With DFT-PBE, we obtain for gamma-Nb₄N₃ in I4/mmm (+3.6% shear strain between [110] and [001]) a density of states within about 0.2 eV of the Fermi level of 0.400 states/eV per atom, an energy relative to the unstrained cell of 4.701 meV/atom and a shear stress of 3.508 GPa.

Calculations on monoclinic BeHg₃Zn₂Te₆ in Cm with PET-MAD-S 1.6+D3(BJ) (machine-learned potential) yield a lowest optical phonon at the zone centre (negative if imaginary) of 17.92 cm⁻¹.

Calculations on ilmenite silver bismuthate (-0.8% biaxial strain in the (0001) plane) with DFT-PBEsol yield a strain normal to the (0001) plane of 1.399 %.

Calculations on trigonal Sc₄InBN₆ in P3m1 with DFT (r2SCAN) yield a formation energy of -1.2 eV per atom.

Calculations on Mg5S3Se2 in I-4m2 with PET-OMAD-S (machine-learned potential) yield a bulk modulus of 52 GPa.

Calculations on InSbSe3 in Cm (at 0.5 GPa) with DFT-PBE yield a computed smallest direct gap of 1.116 eV. Experimentally, InSbSe3 (Pnma) at ambient pressure has a band gap of 0.92 eV (optical measurement).

Calculations on orthorhombic AgAlOSe in Pmm2 with PBE+D3(BJ) yield a volume of 24 Å³ per atom.

Calculations on a sheet of GeSb2S4 with HSEsol yield a computed band gap of 0.4 eV.

With DFT (LDA), we obtain for SiGe in P63/mmc a formation energy of 0.3 eV per atom.

Calculations on cubic magnesium monoxide in Fm-3m with DFT-PBEsol yield a density of 3.571 g/cm³, a mean distance to the nearest neighbour of 2.108 Å, a lattice constant a of 4.216 Å and a mean distance from the Mg site to its 6 nearest neighbours of 2.108 Å. As measured, it has a density of 3583 kg/m³ (periclase) and a = 4.211 Å (periclase, powder, from sulfate calcined at 1200-1500 C, 30 nm crystallites).

Calculations on trigonal CaInAs in P3m1 with DFT-PBE yield a lowest optical phonon at the zone centre (negative if imaginary) of 120.4 cm⁻¹.

Calculations on monoclinic Tl₃AsSe₂S in Cm (at 2 GPa) with GW (G₀W₀@PBEsol) yield a computed smallest direct gap of 0.460 eV.